| Crystal | Space group | Case | Method | Remark | Result | expt. |
|---|---|---|---|---|---|---|
| Mn2Fe3Ni3 | P4mm | - | r2SCAN | - | cell parameter a 3.603 Å; unit-cell edge length c 7.382 Å | - |
| GaAlSb2 | P-4m2 | Sn substituting for Ga (site 1 of 2), 1 in 6 | r2SCAN | - | cell parameter a 4.390 Å; unit-cell edge length c 18.64 Å; ⟨d⟩ from the doped site to its 4 NNs 2.864 Å; per-atom volume change ΔV/V0 2.658 % | - |
| Mn2CoSn | F-43m | Cr substituting for Mn (next to 4 Mn and 4 Sn), 1 in 16 | r2SCAN | doubtful: the run may have ended in a false, metastable or unconverged electronic or spin state | cell parameter a 6.199 Å; ⟨d⟩ from the doped site to its 8 NNs 2.684 Å; per-atom volume change ΔV/V0 -0.232 % | - |
| vanadium monoxide | P4/nmm | - | r2SCAN | - | cell parameter a 2.838 Å; unit-cell edge length c 4.360 Å | - |
| HgZn3SeTe3 | Amm2 | Ga-on-Zn substitution (Ga_Zn) (next to 1 Se and 3 Te), 1 in every 12 substituted | r2SCAN | - | cell parameter a 4.330 Å; b lattice parameter 8.722 Å; unit-cell edge length c 12.29 Å; ⟨d⟩ from the doped site to its 4 NNs 2.692 Å; per-atom volume change ΔV/V0 0.980 % | - |
| Mg15Sc | P-6m2 | Zn-on-Mg substitution (Zn_Mg) (site 3 of 5), 1 in every 45 substituted | r2SCAN | - | cell parameter a 6.374 Å; unit-cell edge length c 10.21 Å; ⟨d⟩ from the doped site to its 12 NNs 3.113 Å; per-atom volume change ΔV/V0 -1.096 % | - |
| Au4InSnSb2 | Fmmm | - | r2SCAN | - | cell parameter a 7.989 Å; b lattice parameter 8.083 Å; unit-cell edge length c 11.43 Å; density 11.38 g/cc; mean NN distance 2.841 Å; mean Sn–neighbor distance (6 nearest neighbors) 2.850 Å | - |
| In2S2Te | I41md | O substituting for S, 1 in 12 | r2SCAN | - | cell parameter a 7.590 Å; unit-cell edge length c 10.90 Å; ⟨d⟩ from the doped site to its 3 NNs 2.110 Å; per-atom volume change ΔV/V0 -2.614 % | - |
| ScPtAu | I4mm | Ti-on-Sc substitution (Ti_Sc), with 11.1% titanium | r2SCAN | - | cell parameter a 3.460 Å; unit-cell edge length c 8.776 Å; ⟨d⟩ from the doped site to its 10 NNs 2.815 Å; per-atom volume change ΔV/V0 -0.947 % | - |
| KScTl2I6 | R3 | Br-on-I substitution (Br_I) (site 1 of 2), 1 in every 18 substituted | r2SCAN | - | cell parameter a 8.477 Å; unit-cell edge length c 21.34 Å; avg. dopant–NN distance 2.638 Å; per-atom volume change ΔV/V0 -1.162 % | - |
| Ga5AlP2Sb4 | P1 | - | r2SCAN | - | cell parameter a 5.906 Å; b lattice parameter 5.920 Å; unit-cell edge length c 9.301 Å | - |
| ZrNb5N6 | R32 | - | r2SCAN | - | cell parameter a 5.197 Å; unit-cell edge length c 16.71 Å | - |
| LaLuAl2O6 | Imm2 | - | r2SCAN | - | cell parameter a 5.291 Å; b lattice parameter 7.467 Å; unit-cell edge length c 5.296 Å | - |
| MoIrAl | Imma | - | r2SCAN | - | cell parameter a 4.599 Å; b lattice parameter 5.106 Å; unit-cell edge length c 7.489 Å; density 11.91 g/cc; mean NN distance 2.495 Å; shortest interatomic distance 2.466 Å | - |
| Fe5Co | P-3m1 | - | PBEsol | - | cell parameter a 3.959 Å; unit-cell edge length c 4.853 Å; density 8.525 g/cc; mean NN distance 2.421 Å; shortest interatomic distance 2.420 Å | - |
| ScAl2N3 | Cm | Y substituting for Sc (site 2 of 2), 1 in 6 | PBEsol | - | cell parameter a 11.71 Å; b lattice parameter 3.252 Å; unit-cell edge length c 7.650 Å; ⟨d⟩ from the doped site to its 4 NNs 2.169 Å; per-atom volume change ΔV/V0 1.557 % | - |
| Rb5AgAs2 | R-3m | - | HSE06 | - | cell parameter a 6.011 Å; unit-cell edge length c 28.39 Å; density 3.842 g/cc; mean NN distance 3.209 Å; shortest interatomic distance 2.536 Å | - |
| orthorhombic indium vanadate | - | Ga-on-vanadium substitution (Ga_V), 1 in every 6 substituted | HSE06 | - | cell parameter a 5.724 Å; b lattice parameter 8.630 Å; unit-cell edge length c 6.640 Å; ⟨d⟩ from the doped site to its 4 NNs 1.840 Å; per-atom volume change ΔV/V0 0.345 % | - |
| chalcopyrite CuInSe2 | I-42d | - | r2SCAN | - | cell parameter a 5.807 Å; unit-cell edge length c 11.66 Å | a = 5.783, c = 11.618 Å (chalcopyrite, 300 K, X-ray diffraction) |
| CsCl-type CoGa | - | Na-for-Co substitution, 1 in 16 | r2SCAN | doubtful | cell parameter a 2.876 Å; ⟨d⟩ from the doped site to its 8 NNs 2.585 Å | - |
| InAl5P3As3 | P3m1 | Sn-on-Al substitution (Sn_Al) (site 4 of 5), with 6.67% tin | r2SCAN | - | cell parameter a 3.722 Å; unit-cell edge length c 18.20 Å; ⟨d⟩ from the doped site to its 8 NNs 2.759 Å; per-atom volume change ΔV/V0 2.015 % | - |
| Mn2TiCrTe6 | R3 | - | PBEsol | - | cell parameter a 6.756 Å; unit-cell edge length c 17.62 Å | - |
| Au8Cu4Bi | C2/m | - | r2SCAN | - | cell parameter a 10.50 Å; b lattice parameter 9.127 Å; unit-cell edge length c 5.254 Å | - |
| Ba2Sr2Cu | P4/mmm | - | r2SCAN | - | cell parameter a 6.271 Å; unit-cell edge length c 6.407 Å | - |
| FePd2Ni5 | I4/mmm | - | r2SCAN | - | cell parameter a 3.664 Å; unit-cell edge length c 14.14 Å | - |
| YPb2SbO6 | C2/m | Ba-on-Y substitution (Ba_Y), 1 in every 4 substituted | r2SCAN | - | cell parameter a 10.05 Å; b lattice parameter 5.867 Å; unit-cell edge length c 6.038 Å; ⟨d⟩ from the doped site to its 6 NNs 2.515 Å; per-atom volume change ΔV/V0 3.127 % | - |
| GeSiC2 | R3m | - | r2SCAN+D3(BJ) | - | cell parameter a 3.143 Å; unit-cell edge length c 16.12 Å | - |
| Ba2SnTe3 | C2/c | - | HSE06 | - | cell parameter a 15.31 Å; b lattice parameter 6.958 Å; unit-cell edge length c 9.668 Å; density 5.274 g/cc; mean NN distance 3.243 Å; β (conventional cell) 108.4 deg | - |
| Mg2HfPd9 | P4/mmm | - | r2SCAN | - | cell parameter a 3.954 Å; unit-cell edge length c 11.84 Å | - |
| PdNiGe2 | P21/m | - | r2SCAN | - | cell parameter a 5.542 Å; b lattice parameter 3.517 Å; unit-cell edge length c 6.052 Å; density 8.737 g/cc; mean NN distance 2.393 Å; β (conventional cell) 90.22 deg | - |
| Sr4FeSbO8 | Cmmm | - | r2SCAN | not the ground state | cell parameter a 5.603 Å; b lattice parameter 12.58 Å; unit-cell edge length c 5.601 Å | - |
| Z-phase NbCrN | - | - | r2SCAN | - | cell parameter a 3.010 Å; unit-cell edge length c 7.352 Å | a = 3.037, c = 7.391 Å (diffraction) |